Calculated properties

W3MoO12 (I4mm); r²SCAN (remark: doubtful: two programs disagree under PBEsol); mean nearest-neighbour (NN) spacing: 1.820 angstrom
arsenic dioxide (I41/amd); DFT-LDA; mean atomic volume: 12 Å^3/atom; vs experimental value: AsO2 (Pnma): volume 13.63 Å³/atom (diffraction)
HgZnSSe (R3m); PET-MAD-S 1.6 (machine-learned potential); bulk modulus K: 57 GPa
VMnFeAl (F-43m); GGA-PBEsol; lowest ω_opt(Γ) (< 0 if imaginary): 236.5 cm^-1
Mg2Zn4Se5Te (Cm); GGA-PBEsol; mean atomic volume: 25 Å^3/atom
PbGe9 (I-4m2); GFN1-xTB (tight binding); D(E) averaged from about 0.2 eV below to about 0.2 eV above EF: 0.082 states/eV per atom
chromic chloride (Pm-3m); GGA-PBEsol; mean atomic volume: 19 Å^3/atom; vs experimental value: CrCl3 (P3212): volume 22.60 Å³/atom (diffraction)
Si2GeC3 (Cm), Cm chemical order, 36% hetero-pairs; PET-OMat-S (machine-learned potential); ΔE relative to the Cm ordered structure (50% unlike pairs): 4.794 meV per atom
rock salt baria; DFT-LDA; mean atomic volume: 20 Å^3/atom
CaSrP2Te3Se3 (P1); r²SCAN+D3(BJ); direction-averaged hole mass mh (harmonic mean): 0.983 m_0
Na4BaAs2 (R-3m), +3% biaxial strain in the (10-10) plane; HSE; mean atomic volume: 28 Å^3/atom
SnGeSi3 (Imm2); GFN1-xTB (tight binding); mean atomic volume: 24 Å^3/atom
Zr2BN (Cmcm); MS1; formation energy: -1.3 eV atom⁻¹
Y2Pt (Pnma), +1% biaxial strain parallel to (100); GGA-PBEsol; mean atomic volume: 24 Å^3/atom
Mn2Rh3As (P-3m1); PET-OMat-S (machine-learned potential); elastic modulus C44: 37.19 GPa; Voigt-Reuss-Hill Poisson ratio ν_VRH: 0.380; speed of sound (longitudinal, polycrystalline): 4.765 km s⁻¹; polycrystalline shear wave velocity: 2.094 km s⁻¹; θD from the mean sound velocity: 290.2 K
Co2AgPd (P21/m), using the Co2NiPd cell parameters; HSE; theoretical band-gap energy: 0.0 eV
Sc5CoGa4 (P4/mmm); MS-PBEl; net magnetization: 0.1 μB/atom
YZn2Ga6 (P6/mmm), on the lattice of YAl2Ga6; r²SCAN; D(E) averaged from about 0.2 eV below to about 0.2 eV above EF: 0.413 states/eV per atom
Pb3ZrTiRuO9 (Amm2), (100)-plane biaxial strain: +2.4%, cell clamped out of plane; r²SCAN; mean nearest-neighbour (NN) spacing: 2.052 angstrom; minimum distance from Zr to its nearest neighbors: 2.029 angstrom; longest Zr bond length in the first coordination shell: 2.289 angstrom
Hg2STe (Pmc21); GGA-PBEsol; density: 7.804 g cm⁻³; mean nearest-neighbour (NN) spacing: 2.623 angstrom; unit cell dimension a: 4.385 angstrom; cell parameter along the b axis: 7.566 angstrom; c-axis lattice parameter: 7.193 angstrom; average nearest-neighbor distance at the 4-coordinate Hg site: 2.691 angstrom
CaP2GeO6 (R-3), on the lattice of CaB2GeO6; SCAN; theoretical smallest direct gap: 4.054 eV
Ni3Pd (I4/mmm), magnetic ordering: ferromagnetic; r²SCAN (remark: doubtful: it includes the strain energy of another functional's geometry); formation energy: 0.0 eV atom⁻¹
LaAgSbF (P4/nmm); PET-MAD-S 1.6 (machine-learned potential); mean atomic volume: 21 Å^3/atom
Ca2MgO3 (P-3m1); rigid-ion Morse (force field); bulk modulus K: 130 GPa